{"compound": "AcBO3", "space_group": "No. 62", "method": "r2SCAN", "mass per unit volume [g/cm³]": 7.01, "ΔE vs. competing phases [meV atom⁻¹]": -145, "cohesion energy [eV per atom]": 7.01}
{"compound": "HgGaS2Cl", "space_group": "No. 58", "method": "r²SCAN+rVV10", "magnetic moment per atom [Bohr magnetons per atom]": 0.0}
{"compound": "Sr4TiO6", "space_group": "No. 139", "method": "r2SCAN", "cell volume per atom [Å^3/atom]": 15}
{"compound": "La4NiO8", "space_group": "Cmmm", "method": "r²SCAN+U", "magnetic moment per atom [Bohr magnetons per atom]": 0.0}
{"compound": "Ho2ScHfRe6Ir2", "space_group": "P3m1", "method": "r2SCAN", "remark": "4f moments left out", "magnetic moment per atom [Bohr magnetons per atom]": 0.0}
{"compound": "TaVO5", "space_group": "No. 13", "measured": "TaVO5 (Pnma): volume 16.19 Å³/atom (diffraction)", "method": "r²SCAN+U+rVV10", "cell volume per atom [Å^3/atom]": 11}
{"compound": "Be2PI", "space_group": "No. 122", "method": "G0W0 from r²SCAN (with r²SCAN's spin-orbit coupling added)", "calculated spin-orbit-corrected G0W0 minimum direct gap [eV]": 2.95, "calculated energy of the minimum direct gap above Eg in G₀W₀ with SO coupling [eV]": 0.00}
{"compound": "Magnéli phase V6O11", "method": "r²SCAN+U", "mass per unit volume [g/cm³]": 4.65, "ΔE vs. competing phases [meV atom⁻¹]": 0}
{"compound": "Mn2Pt2SbSe", "space_group": "No. 115", "method": "r2SCAN", "modulus of elasticity in shear [GPa]": 22, "Young's modulus (Y) [GPa]": 63}
{"compound": "W3SbSe5", "space_group": "No. 8", "method": "r²SCAN+rVV10", "modulus of elasticity in shear [GPa]": 33, "Young's modulus (Y) [GPa]": 80}
{"compound": "Ca10(AsO4)6(O2)", "space_group": "No. 1", "method": "HSE06", "calculated energy gap [eV]": 4.3}
{"compound": "Mg11Al6Ti6O32", "space_group": "No. 12", "method": "HSE06", "cell volume per atom [Å^3/atom]": 10}